First-principles data

YGeO3 (space group No. 92) (nonmagnetic calculation) was studied in r²SCAN, where its E_form equals -2.8 eV per atom.
NbMn5Ru4 (space group No. 65) was studied in r²SCAN, where its volume equals 14 A^3/atom.
In (space group Cmce) (no spin) was studied in r²SCAN, where its volume equals 29 A^3/atom. Experiment gives In (I4/mmm) a volume of 25.49 Å³/atom (diffraction).
Within derived from AFQMC on cohesion (with the RPA's size correction), AuGeP (space group No. 9) is found to have an electron correlation contribution to the cohesive energy of 2.32 eV per atom.